First-principles data

When Pb6Cd4Se4TeS5 (Pm, #6) is calculated with DFT (PBEsol), the volume is 25.0 Å^3/atom. When LuInS3 (Cmc21, #36) is calculated with rev-vdW-DF2, the volume is 24.9 Å^3/atom. When U4ReOsAl6 (P-3m1, #164) (ε_[0001] = +3%, uniaxial) is calculated with DFT (LDA), the volume is 17.3 Å^3/atom. We ran r²SCAN+D3(BJ) on Ti2Pt3S6Se4 (P3m1, #156) and found that its volume is 20.1 Å^3/atom. When HgZn4SeTe4 (Cm, #8) (at p = 4.5 GPa) is calculated with Stillinger-Weber (force field), the volume is 26.4 Å^3/atom. We ran DFT (PBEsol) on Hf2Ti3N5 (I4/mmm, #139) and found that its volume is 10.2 Å^3/atom. When PdF2-type NiF2 (Pa-3) (spins parallel) is calculated with WC, the volume is 9.9 Å^3/atom. As measured, NiF2 (P42/mnm) has a volume of 11.11 Å³/atom (diffraction). When MgRuIrSn (F-43m, #216) is calculated with MS-B86bl, the volume is 15.5 Å^3/atom. We ran hybrid DFT (HSE06) on MgGa2S4 (R3m, #160) and found that its volume is 19.3 Å^3/atom. Experiment gives MgGa2S4 (C2/c) a volume of 20.81 Å³/atom (diffraction). When LiZnCdGaSe4 (I-4, #82) ((110) plane strained biaxially by +1.5%) is calculated with DFT (r2SCAN), the volume is 24.9 Å^3/atom. When SrLaPt2P2 (P-3m1) (+1% biaxial strain in the (0001) plane) is calculated with MS-PBEl, the volume is 22.0 Å^3/atom. We ran PET-MAD-S 1.6 (machine-learned potential) on InGaPSb (P-4m2, #115) and found that its volume is 27.1 Å^3/atom. When α-CdIn2Se4 is calculated with DFT (r2SCAN), the volume is 29.2 Å^3/atom. We ran MACE-MPA-0 (machine-learned potential) on TiVCr2N4 (Pmmm, #47) and found that its volume is 8.6 Å^3/atom. We ran SevenNet-l3i5+D3(BJ) (machine-learned potential) on HfSn4S8Se2 (C2/m, #12) and found that its volume is 23.0 Å^3/atom. We ran EAM (force field) on CoAg2Ni6Cu6 (Fmm2) (at 2 GPa) and found that its volume is 12.1 Å^3/atom. We ran DFT (PBEsol) on wolframite-type GaTaO4 ((001) plane strained biaxially by +1%) and found that its volume is 10.7 Å^3/atom. We ran TM on MnSe (P63/mmc, #194) (remark: not the ground state) and found that its volume is 18.5 Å^3/atom. When MnSe (P63mc) is measured, the volume is 24.70 Å³/atom (diffraction). When 2H-YCuO2 (P63/mmc, #194) ((0001) plane strained biaxially by -1.5%) is calculated with PET-OMat-S (machine-learned potential), the volume is 15.2 Å^3/atom. We ran DFT (PBEsol) on TiCoGe (P-62m, #189) (ε_[0001] = +1.6%, uniaxial) and found that its volume is 13.3 Å^3/atom. When CsRbCu2F6 (I422, #97) is calculated with PET-MAD-S 1.6 (machine-learned potential), the volume is 15.3 Å^3/atom. When B2S2O9 (C2, #5) ((001) plane strained biaxially by +1%) is calculated with rev-vdW-DF2, the volume is 10.8 Å^3/atom. We ran DFT (r2SCAN) on hexagonal close-packed Ni and found that its volume is 10.6 Å^3/atom. As measured, Ni (Fm-3m) has a volume of 10.94 Å³/atom (293 K, diffraction). We ran MACE-MPA-0 (machine-learned potential) on In3GaN4 (R-3m, #166) and found that its volume is 12.1 Å^3/atom.